PBE gives the (100) surface of rutile VO2 (space group P42/mnm) (11.5 Å film) a density of states within about 0.2 eV of the Fermi level of 0.456 states/eV per atom, a spin polarisation near the Fermi level of 96.07 % and a largest spin moment on one atom of 1.016 μB.
r2SCAN predicts that neutral H(i) in rock-salt zirconium nitride (space group Fm-3m) (54-atom cell, Zr-rich) (remark: doubtful) has a formation energy of 1.51 eV.
PBEsol gives a (010) slab of baddeleyite (zirconia) (7.8 Å film) a calculated band gap of 2.13 eV. Experimentally, bulk ZrO2 (P21/c) has a band gap of 5.5 eV.
MEAM (force field) gives a (111) slab of L12 Fe3Pd (4.2 Å film) a surface energy of 1.97 J/m².
r2SCAN+rVV10 predicts that K(Cs) in monoclinic cesium manganese telluride (Cs2MnTe2) (space group C2/c) (1 in 12) has a calculated widest gap near the Fermi level of 2.516 eV and a calculated gap between filled and empty levels of 2.516 eV.
PET-OMat-S+D3(BJ) (machine-learned potential) predicts that a sheet of ZrSn3S8 (space group P2/m) (1 layer) has a cleavage energy of 0.33 J/m².
r2SCAN+D3(BJ)-ATM predicts that the (001) surface of Li2TiF6 (space group P42/mnm) (13.6 Å film) has a calculated band gap of 5.15 eV.
LDA gives trigonal SnGe2C3 (space group P3m1) a volume of 12.7 Å³ per atom.
PET-OMat-S+D3(BJ) (machine-learned potential) predicts that Te(I) in orthorhombic BiSeI (bismuth selenoiodide) (space group Pnma) (1 in 8) has a substitution energy of 1.51 eV.
rev-vdW-DF2 predicts that a two-dimensional crystal of monoclinic WMo3SeTe7 (space group Pm) (1 layer) has a density of states within about 0.2 eV of the Fermi level of 0.283 states/eV per atom.
PBEsol gives Ge substituting for Al in B2 NiAl (space group Pm-3m) (1 in 16) a density of states within about 0.4 eV of the Fermi level of 0.413 states/eV per atom.
GLLB-SC predicts that a two-dimensional crystal of MoSSe has an electron effective mass of 0.47 electron masses.
PET-OMat-S (machine-learned potential) gives the (11-20) surface of NiCoO2 (space group R-3m) (8.3 Å film) a surface energy of 0.90 J/m².
PBEsol predicts that the (100) surface of HfNbO4 (space group I-4m2) (7.9 Å film) has a density of states within about 0.2 eV of the Fermi level of 0.400 states/eV per atom.
r2SCAN gives a (11-20) slab of hexagonal LaYAl6 intermetallic (space group P-6m2) (12.9 Å film) a calculated band gap of 0.00 eV.
PBE gives scheelite-type rubidium pertechnetate (space group I41/a) a calculated band gap of 3.37 eV.
r2SCAN predicts that a neutral Cu vacancy in Mo6IrCu (space group P4/mmm) (32-atom cell, from the pure elements) (remark: doubtful: it includes the strain energy of another functional's geometry) has a formation energy of 2.59 eV.
LDA gives a two-dimensional crystal of rhombohedral SnGe3I8 (space group R-3m) (1 layer) a calculated band gap of 1.89 eV.
SevenNet-0 (machine-learned potential) predicts that a (11-20) slab of trigonal VNbCN (space group P3m1) (8.7 Å film) has a surface energy of 1.99 J/m².
PBE+D3(BJ) predicts that a two-dimensional crystal of monoclinic gallium telluride (1 layer) has a cleavage energy of 0.32 J/m².
PBE gives a (10-10) slab of trigonal hafnium titanium nitride (Hf2TiN3) (space group P-3m1) (8.1 Å film) a density of states within about 0.2 eV of the Fermi level of 0.444 states/eV per atom.
PBE0@PBE gives a (10-10) slab of wurtzite gallium phosphide (space group P63mc) (6.7 Å film) an electron affinity of 3.15 eV. Measurements on GaP (zincblende, F-43m) find an electron affinity of 3.65 eV (300 K).
PBE+D3(BJ) predicts that I substituting for S in MoVS2Se2 (space group P-6m2) (1 in 8) has a net spin moment of the cell of 0.000 μB and a largest spin moment on one atom of 0.000 μB.
optB88-vdW predicts that a (11-20) slab of rhombohedral perovskite BiAlO3 (5.4 Å film) has an ionization energy of 4.43 eV.